formula; space group; system; theory; remark; result; observed
NbRh₄(011̄5) surface; R3̄m; -; DFT-PBE; -; surface energy γ 1.81 J/m²; -
TlAlO₂; R32; -; evGW0 from PBE; -; lowest direct quasiparticle bandgap at the evGW₀ level 4.42 eV; -
cubic GaN, doped with 10^15 cm⁻³ Mg, grown at 1200 °C with anion share 1 and 10^−2 bar of hydrogen, annealed at 975 °C; -; -; our DFT code (r²SCAN); hydrogen from H2 or its compound with the anion, whichever gives it the lower chemical potential; "Fermi energy at 300 K 0.297 eV; acceptor depth 0.127 eV"; -
Br/Si₃/H (electrons, ns = 1.25×10¹³ cm⁻²); -; -; our DFT code (LDA, charged gate); -; "Stark shift of the band gap 33 meV; gate bias (VG) 0.637 V; SiO₂-equivalent thickness of the total gate capacitance 1.44 nm"; -
magnesium-doped c-AlN with a doping level of 10^16 cm⁻³, grown in 10^−1 bar of hydrogen at 1100 °C (anion share 0.8) and post-annealed at 1100 °C; -; -; our DFT code (r²SCAN); "hydrogen from H2 or its compound with the anion, whichever gives it the lower chemical potential; an upper limit"; log10(compensating charge concentration [cm^-3]) 12; -
LiPdZn(010) surface; Cmmm; -; DFT (r2SCAN); -; workfunction 2.66 eV; -
TbCoGe₂; Cmcm; -; DFT (r2SCAN); -; ΔHf -0.63 eV per atom; -
arsenic in silicon (001) under hydrogen at Δμ = −0.21 eV; -; -; VASP (PBE); -; "surface free energy γs 0.463 J/m²; potential for clearing -0.947 eV; phase-boundary distance 0.086 eV; ΔE (segregation) -0.875 eV"; -
Na₄Zn₃Sb₂O₁₀; Cm; -; DFT (r2SCAN); -; "mass density 5.06 g/cm³; energy above the lowest-energy combination of other phases 56 meV per atom; cohesive energy per atom 3.93 eV per atom"; -
CuMoO4-III; P-1; -; DFT (r2SCAN); -; cell volume per atom 11.1 Å³ per atom; volume = 11.13 Å³/atom (diffraction)
ZrAsP; P4/nmm; -; a learned potential, harmonic, on a structure that the potential relaxed and DFT didn't; -; "lowest Γ-point optical phonon frequency from a machine-learned potential (negative if imaginary) 65 cm-1; ω_max(Γ) (MLIP, no LO-TO splitting) 338 cm-1; MLIP-predicted frequency of the softest cell-doubling mode (negative for an unstable mode) 36 cm-1; largest imaginary phonon frequency from a machine-learning potential (given as negative, 0 if none) 0 cm-1; MLIP maximum phonon frequency 340 cm-1; average vibrational frequency calculated with a machine-learned force field 206 cm-1"; -
3R-tungsten disulfide; R3m; -; r²SCAN+rVV10; -; cell volume per atom 18.1 Å³ per atom; volume = 17.74 Å³/atom (diffraction)
AcNi2Ga3; Cmcm; -; DFT (r2SCAN); -; ΔHf -0.56 eV per atom; -
ordered Sr₀.₂₅Ca₀.₇₅O; R3̄m; -; DFT (r2SCAN); -; theoretical Eg^dir 4.28 eV; -
tetragonal CsPb₂Br₅; -; -; r²SCAN+rVV10; -; cell volume per atom 33.5 Å³ per atom; -
InP at strain ε = +0.5% (Cd content 1×10¹³ cm⁻³); -; -; VASP (r²SCAN); the next with an even envelope; spacing to the next energy level 23.5 meV; -
Cu/Rh(100) system at a growth temperature of 440 K and a deposition flux of 0.2 monolayers/s; -; -; VASP (PBE); -; "energy barrier for adatom migration on a terrace 0.561 eV; log10(island count per cm2) 11.99; bare seed fraction at 1 ML 8.55 %; atoms entering the seed layer via the exchange mechanism 0.0 %"; -
hexagonal 4H-SiC with Al at a doping level of 10^19.2 cm⁻³ (growth conditions: 2200 °C, anion share 1); -; -; VASP (PBEsol); -; "log₁₀ of the hole density in cm⁻³ 18.44; base-10 logarithm of the equilibrium solubility in cm⁻³ 20.70; dopant supersaturation -1.21 eV"; -
K₃RhCl₆; P2₁/c; -; DFT (r2SCAN); -; total magnetic moment per atom 0.00 Bohr magnetons per atom; -
BaLuScTe₄; Pnma; -; r²SCAN+rVV10; -; "mass density 6.26 g/cm³; energy above the lowest-energy combination of other phases 3 meV per atom; cohesive energy per atom 4.71 eV per atom"; -
layered antiperovskite Li₇O₂Br₃; -; -; DFT (r2SCAN); -; total magnetic moment per atom 0.00 Bohr magnetons per atom; -
threefold vacancy beside Mg in polar HfO2 at Δμ(O) = −2 eV; -; -; hybrid DFT (HSE06); -; "relaxation energy of the first added electron 1.21 eV; E_opt of the first trapped electron 2.88 eV; binding energy 1.75 eV"; -
layered LiRhO₂; R3̄m; -; r²SCAN+rVV10; -; "mass density 6.35 g/cm³; energy above the lowest-energy combination of other phases -15 meV per atom; cohesive energy per atom 4.74 eV per atom"; -
Sr-åkermanite (Sr2MgSi2O7); P-421m; -; DFT (r2SCAN); -; cell volume per atom 13.8 Å³ per atom; volume = 13.81 Å³/atom (293 K, diffraction)
675 °C-annealed MoS₂ with a WS₂ content of 5% and tantalum doping of 10^20.6 cm⁻³ (growth conditions: 800 °C, anion share 1, 10^−4 bar hydrogen); -; -; VASP (PBEsol); hydrogen from H2 or its compound with the anion, whichever gives it the lower chemical potential; "log₁₀ of the hole density in cm⁻³ 20.60; acceptor depth 0.0986 eV; dopant supersaturation 0.0702 eV"; -
PbSb₂O₆ (lead metaantimonate); P3̄1m; face: (0 0 1); DFT (r2SCAN); -; {001} Wulff area fraction 33 %; -
Sr3Sc2O6; I4/mmm; -; DFT (r2SCAN); -; ΔHf -3.37 eV per atom; -
BaLa2CdO5; I4/mcm; -; DFT (r2SCAN); -; theoretical bandgap energy 3.29 eV; -
Ti₃IrGa₅H; P6̄; spin polarization neglected; DFT (r2SCAN); -; "mass density 7.99 g/cm³; cohesive energy per atom 4.21 eV per atom; density of states at the Fermi level 0.604 per eV per atom"; -
crystal of GaAs grown at anion share 0.3 and a temperature of 800 °C, with cadmium doping of 10^18.2 per cm³; -; -; HSE (33% exact exchange) defect energies in mass action; -; "log₁₀ of the hole density in cm⁻³ 18.03; dopant supersaturation -0.175 eV"; -
VO(PO₄) (vanadyl phosphate); P4/nmm; -; DFT (r2SCAN); -; cell volume per atom 11.8 Å³ per atom; VO(PO4) (Pnma): volume = 11.87 Å³/atom (diffraction)
PtCu(211) surface; Pm3̄m; -; DFT (r2SCAN); -; workfunction 5.25 eV; -